DFT results

r²SCAN predicts that Ni3CuAl2 (space group P3m1, No. 156) has a volume per atom of 12.0 Å³ per atom. r²SCAN gives CoPt4 (space group I4/mmm, No. 139) a volume per atom of 14.5 Å³ per atom. r²SCAN predicts that Sc4TiVPt6 (space group C2/m, No. 12) has a volume per atom of 16.9 Å³ per atom. r2SCAN+rVV10 predicts that V2PtS2Se4 (space group P3m1) has a volume per atom of 20.0 Å³ per atom. SCAN+rVV10 predicts that In2S (space group P-3m1) has a volume per atom of 25.1 Å³ per atom. SevenNet-0 (machine-learned potential) gives Ta5WCN5 (space group P3m1, No. 156) a volume per atom of 10.9 Å³ per atom. PET-OMat-S (machine-learned potential) gives Mn2As (dimanganese arsenide) (space group P4/nmm, No. 129) a volume per atom of 13.9 Å³ per atom. Experiment gives Mn2As (P4/nmm) a volume of 14.86 Å³/atom (diffraction). vdW-DF gives Ir5Ni (space group P4/mmm) (-1% biaxial strain in the (110) plane) a volume per atom of 14.3 Å³ per atom. GGA-PBEsol gives SiGe (space group P-3m1, No. 164) (biaxial ε∥ = -1.5%, (0001) plane) a volume per atom of 20.7 Å³ per atom. DFT-LDA gives Zr2TiS6 (space group C2/m, No. 12) a volume per atom of 19.6 Å³ per atom. HSE predicts that MgCd4O5 (space group I4/m, No. 87) has a volume per atom of 12.4 Å³ per atom. GGA-PBEsol gives Sn5Ge4Si (space group I-4) a volume per atom of 28.3 Å³ per atom.